Computed values

HSE06@PBE run on HfSSe in C2/m finished: computed direct band gap = 1.431 eV
PBE0 run on delafossite ScCuO2 in R-3m finished: computed direct band gap = 4.492 eV [experiment: optical gap = 3.88 eV (3-layer polytype, powder, UV-vis absorption spectra)]
DFT-PBE run on OsSb2 in Pnnm finished: computed direct band gap = 0.794 eV
B3PW91 run on Al₃As₂Sb in P3m1, biaxially strained by -3% in the (0001) plane finished: computed direct band gap = 1.789 eV
DFT-HSE06 run on Y2HgSe4 in P3m1, at 1.5 GPa finished: computed direct band gap = 0.793 eV
PBE0@PBE run on Al₂MgS₄ in Fd3̄m finished: computed direct band gap = 4.204 eV [experiment: Al2MgS4 (Pnma): optical gap = 4.33 eV (at 13 K, by optical absorption, on a single crystal)]
DFT-HSE06 run on YSiGeNbO8 in I-4m2 finished: computed direct band gap = 4.877 eV
DFT-HSE06 run on Br₃CsCu₂ in Cmcm finished: computed direct band gap = 3.457 eV [experiment: optical gap = 3.89 eV (powder, photoluminescence excitation peak at room temperature)]
B3PW91 run on GeSi₅Sn₂ in Pm, biaxially strained by +1.5% in the (100) plane finished: computed direct band gap = 0.988 eV
HSE06@PBE run on rock-salt FK, uniaxial [111] strain of +0.5% finished: computed direct band gap = 8.401 eV [experiment: unstrained FK (Fm-3m): optical gap = 9.8 eV (lowest absorption peak)]
DFT (LDA) run on Br₄Cs₃La₃Si₂ in Cc, keeping the Cs₃La₃Si₂I₄ lattice finished: computed direct band gap = 0.442 eV
r2SCAN0 run on YLuScAlO6 in R3, on the lattice of LuInScAlO6 finished: computed direct band gap = 7.589 eV
optB88-vdW run on Mo₃S₈W in Imm2, biaxially strained by -2% in the (010) plane finished: computed direct band gap = 1.453 eV
DFT-HSE06 run on MgS in P6₃mc finished: computed direct band gap = 4.450 eV
DFT-HSE06 run on La2YScO6 in Amm2, at 15 GPa finished: computed direct band gap = 5.151 eV
HSEsol run on O₃SrTi in Amm2 finished: computed direct band gap = 3.955 eV [experiment: O3SrTi (cubic perovskite, Pm-3m): smallest direct gap = 3.75 eV]
HSE06@PBE run on AlGa₃O₆ in Cm, uniaxial [001] strain of +1.5% finished: computed direct band gap = 4.175 eV [experiment: Al0.5Ga1.5O3 (alloy, monoclinic beta, C2/m): band gap = 5.15 eV (film, XPS energy loss onset)]
r2SCAN+rVV10 run on HfO₆Pb₂Zr in I4mm, biaxially strained by -1% in the (110) plane finished: computed direct band gap = 2.951 eV
DFT (LDA) run on 3R-MoS2 in R3m, +2.4% uniaxial strain along [11-20] finished: computed direct band gap = 1.661 eV
GFN1-xTB (tight binding) run on Si₉Sn in Cm finished: computed direct band gap = 0.581 eV
PBE0@PBE run on O₈Si₃Zr in P4̄m2, keeping the GeSi₃O₈ lattice finished: computed direct band gap = 7.338 eV
HSE06@PBE run on BN in Fmm2, biaxially strained by +2.4% in the (010) plane finished: computed direct band gap = 5.759 eV [experiment: BN (hexagonal (layered), P63/mmc): smallest direct gap = 6.42 eV (film, 300 K, photocurrent excitation spectroscopy)]
HSE06@PBE run on W3MoSe8 in Pmm2, +3% uniaxial strain along [010], other dimensions held finished: computed direct band gap = 1.528 eV
DFT-r2SCAN run on YSc2InN4 in R3m, -3.6% biaxial strain in the (0001) plane finished: computed direct band gap = 1.627 eV
PBE0 run on Mg₂O₄Si in P3̄m1 finished: computed direct band gap = 7.337 eV [experiment: Mg2O4Si (forsterite, Pnma): band gap = 7.8 eV]
HSE06@PBE run on O₄SiSn in P3̄m1 finished: computed direct band gap = 3.690 eV
GLLB-SC run on Cl₃CsCu₂ in Cmcm, biaxially strained by +4.5% in the (001) plane finished: computed direct band gap = 4.657 eV [experiment: Cl3CsCu2 (Cmcm): optical gap = 4.33 eV (film, 90 K, optical absorption)]
HSE06@PBE run on Al2PAs in P3m1, +1.2% shear strain between [1-100] and [0001] finished: computed direct band gap = 2.703 eV
DFT-r2SCAN run on Cu₃S₄Sb in I4̄3m finished: computed direct band gap = 0.793 eV [experiment: Cu3S4Sb (famatinite, I-42m): band gap = 0.74 eV (298 K)]
DFT-PBEsol run on rhombohedral LaGaO3 in R-3c, +1.5% biaxial strain in the (0001) plane, other dimensions held finished: computed direct band gap = 3.425 eV [experiment: unstrained LaGaO3 (orthorhombic perovskite, Pnma): band gap = 4.4 eV]
DFT (LDA) run on AlCaO₆SrTa in F4̄3m finished: computed direct band gap = 3.462 eV
DFT-r2SCAN run on 10H-CSi in P3m1 finished: computed direct band gap = 3.550 eV [experiment: CSi (cubic, F-43m): smallest direct gap = 6.0 eV (300 K)]